DFT results

formula; symmetry; case; experiment; method; result
TaFeP; Pnma; -; -; DFT-LDA; mean atomic volume 12.1 A^3/atom
HgMn3O6; P2/m; -; -; r2SCAN+U; "maximum on-site magnetic moment 2.87 μB; magnetic polarization J 0.87 T; magnitude of the spin polarisation of the Fermi-level density of states 89 %; energy of the lowest non-ferromagnetic order relative to the ferromagnetic state 8 meV per magnetic atom"
Ra2YPaO6; I4/m; temperature: 1600; -; PET-MAD, by heating in classical dynamics; temperature of the first symmetry change of the time-averaged structure in molecular dynamics with a universal interatomic potential 150 K
B2 ScCo (111); -; -; -; r²SCAN; electron work function 3.34 eV
fergusonite YNbO4; C2/c; -; -; r²SCAN; "−ΔE_rxn with Si(s) 1.06 eV per Si atom; relative mass increase Δm/m0 for the first Si uptake step 11.9 %"
NaTl2InF6; Fm-3m; -; -; r²SCAN; net magnetic moment μ 0.00 μB/atom
Tl4SnTe3; I4/mcm; -; volume 31.84 Å³/atom (diffraction); r2SCAN+rVV10; mean atomic volume 31.7 A^3/atom
Fe4Co3Ga; Im-3m; -; -; r²SCAN; net magnetic moment μ 2.15 μB/atom
BaHfCl6; R-3; -; -; r2SCAN+rVV10; heat of formation -2.47 eV per atom
LuHfF7; Imm2; -; -; r²SCAN; net magnetic moment μ 0.00 μB/atom
SrFeSi2O6; Cmcm; -; -; r2SCAN+U; "maximum on-site magnetic moment 3.43 μB; magnetic polarization J 0.00 T; energy of the lowest non-ferromagnetic order relative to the ferromagnetic state -3 meV per magnetic atom"
CsLuSiS4; P2_12_12_1; -; -; r²SCAN; electronic part of the relative permittivity at the r²SCAN level 4.34
AgBiOSe; P4/nmm; -; -; vdW-DF-cx; "calculated density 9.17 g/cm3; signed distance to the hull of all other phases (positive above) -10 meV per atom"
TiCuSi2; P4/nmm; -; -; r²SCAN; heat of formation -0.43 eV per atom
Cs2AgFeF6; Fm-3m; -; -; r²SCAN; heat of formation -2.58 eV per atom
Y2Mg2N3Cl; R-3m; -; -; HSE; calculated smallest direct gap 2.71 eV
TlCu3S2; P-42m; -; -; HSE; mean atomic volume 26.3 A^3/atom
Ra2CoF6; I4/mmm; -; -; r2SCAN+U; calculated smallest direct gap 3.84 eV
Li2BeGeO4; Pc; -; -; HSE; calculated smallest direct gap 6.63 eV
Ta2MnSi6; C222; -; -; GGA-PBE; net magnetic moment μ 0.10 μB/atom
cubic perovskite strontium ferrate(IV); -; -; -; GGA-PBE; heat of formation -1.99 eV per atom
Al2(CN2)3; C2/m; -; -; r2SCAN+D4; "calculated density 2.51 g/cm3; signed distance to the hull of all other phases (positive above) 90 meV per atom"
Li9Zn9Pb2; I-4; -; -; r²SCAN; net magnetic moment μ 0.00 μB/atom
KMo2Cl4F3; C2; -; -; HSE; calculated E_gap 3.73 eV
Cd2MnUO6; R3; -; -; r2SCAN+U; mean atomic volume 13.6 A^3/atom
Sc2CSe; R-3m; -; -; r²SCAN; mean atomic volume 16.3 A^3/atom
VCr2Si6; C222; -; -; GGA-PBE; heat of formation -0.39 eV per atom
RbMn2As2H; I4mm; -; -; r²SCAN; mean atomic volume 21.2 A^3/atom
Li2CaSiO4 (lithium calcium orthosilicate); I-42m; -; -; r2SCAN+U; heat of formation -2.98 eV per atom
NiFe2F6; P42/mnm; -; -; r2SCAN+U; mean atomic volume 11.9 A^3/atom
CsKBi4; P-6m2; -; -; r²SCAN; calculated E_gap 0.00 eV
La3Ti2N5I2; I4/mmm; -; -; r2SCANh; calculated E_gap 2.06 eV